At the HSEsol level, Rb3K3Se4Cl2 [P-62m] shows a net magnetic moment of 0.00 μB/atom.
According to r2SCAN meta-GGA, monoclinic Sc3Cu2F15 [P2/m] has a volume of 15.5 Å³/atom.
According to r2SCAN+D4, orthorhombic SbBrCl4 [Pmmn] has a formation energy of -0.78 eV/atom.
At the HSEsol level, orthorhombic GaNaRb2As2 [Ibam] shows a formation energy of -0.57 eV/atom.
According to r2SCAN+rVV10, monoclinic BiKP2S6 [P2_1] has an energy to give off solid S of 0.63 eV per S atom and a mass that the first step gives off as S of 11.2 %.
At the r2SCAN+rVV10 level, TiTaTc [I4mm] shows a volume of 15.9 Å³/atom.
According to r2SCAN meta-GGA, tetragonal AuPdMn [I4mm] has a net magnetic moment of 0.00 μB/atom.
At the HSE06 hybrid DFT level, orthorhombic AcCaCsTe3 [Cmcm] shows a calculated least direct gap of 2.89 eV.
At the r2SCAN meta-GGA level, trigonal Au2GdBaGe2 [P-3m1] shows a shear modulus of 35 GPa and a Young's modulus of 91 GPa.
At the r2SCAN+rVV10 level, orthorhombic CrAg2S3 [Cmc2_1] shows a net magnetic moment of 0.33 μB/atom.
According to r2SCAN+rVV10, tetragonal NbNaKOF5 [P4/nmm] has a net magnetic moment of 0.00 μB/atom.
According to r2SCANh, tetragonal TiSrNa2O4 [I-42m] has a volume of 14.0 Å³/atom.
According to r2SCAN+rVV10, rhombohedral Ca2Ba2As2Te [R-3m] has a formation energy of -1.61 eV/atom.
According to r2SCANh, LiCuS [Cmme] has a calculated least direct gap of 2.78 eV, a density of 3.33 g/cm³ and an energy above competing phases of 15 meV/atom.
According to r2SCAN meta-GGA, tetragonal FeTiAs [I4/mmm] (remark: the magnetic order is undecided) has a net magnetic moment of 0.78 μB/atom.
According to HSE06 hybrid DFT, orthorhombic PdBa2O3 [Immm] has a volume of 17.4 Å³/atom. Experimentally, PdBa2O3 (Immm) has a volume of 17.39 Å³/atom (diffraction).
According to r2SCAN+D4, trigonal Zr3Te4F4 [P3m1] has a volume of 24.3 Å³/atom.
At the r2SCAN meta-GGA level, rhombohedral Mg2NBr [R-3m] shows a formation energy of -1.14 eV/atom.
According to vdW-DF-cx, TlSnIrBr6 [R3] has a volume of 28.7 Å³/atom.
According to r2SCAN meta-GGA, tetragonal Ga4W2Y [I4/mmm] has a density of 10.42 g/cm³, an energy above competing phases of 108 meV/atom, a cohesive energy of 4.74 eV/atom and a states at Fermi level of 0.44 per eV per atom.
At the r2SCAN meta-GGA level, Cu3MnTe2S2 [Cmm2] shows a net magnetic moment of 0.26 μB/atom.
At the HSE06 hybrid DFT level, orthorhombic perovskite CrLaO3 shows a calculated band gap of 4.40 eV. Experimentally, it has a band gap of 3.21 eV (powder).
According to HSE06 hybrid DFT, Cu4TiTe4 [P-43m] has a calculated least direct gap of 1.72 eV.
At the HSE06 hybrid DFT level, orthorhombic PtRb2As2 [Pnma] shows a calculated band gap of 1.68 eV.
According to r2SCAN+rVV10, rhombohedral WO3 [R3] has a formation energy of -2.32 eV/atom. When WO3 (P21/c) is measured, the formation enthalpy is -842.9 kJ/mol.
According to a test of r2SCAN's magnetic order (no splitting calculated), trigonal Ru2NaRb3O8 [P-3m1] has a mean altermagnetic splitting in HSE06 of 0.000 eV.
At the r2SCAN meta-GGA level, monoclinic BeBaP2O7 [C2] shows a density of 3.81 g/cm³, an energy above competing phases of 25 meV/atom and a cohesive energy of 5.78 eV/atom.
According to r2SCANh, orthorhombic Li3SbS4 [Pmn2_1] has a volume of 21.9 Å³/atom.
According to r2SCAN meta-GGA, tetragonal ZnNi3 [I4/mmm] has a net magnetic moment of 0.39 μB/atom.
According to r2SCAN meta-GGA, NiVSe2 [P2/c] has a density of 6.43 g/cm³ and a cohesive energy of 4.26 eV/atom.
At the r2SCAN+rVV10 level, triclinic ZrCl3 [P-1] shows a largest atomic moment of 0.48 μB, a magnetisation of 0.00 T and a lead of parallel spins over the best other order of -7 meV per magnetic atom.
According to r2SCAN meta-GGA, monoclinic Mo4CuGd2KO16 [C2/c] has a formation energy of -2.47 eV/atom.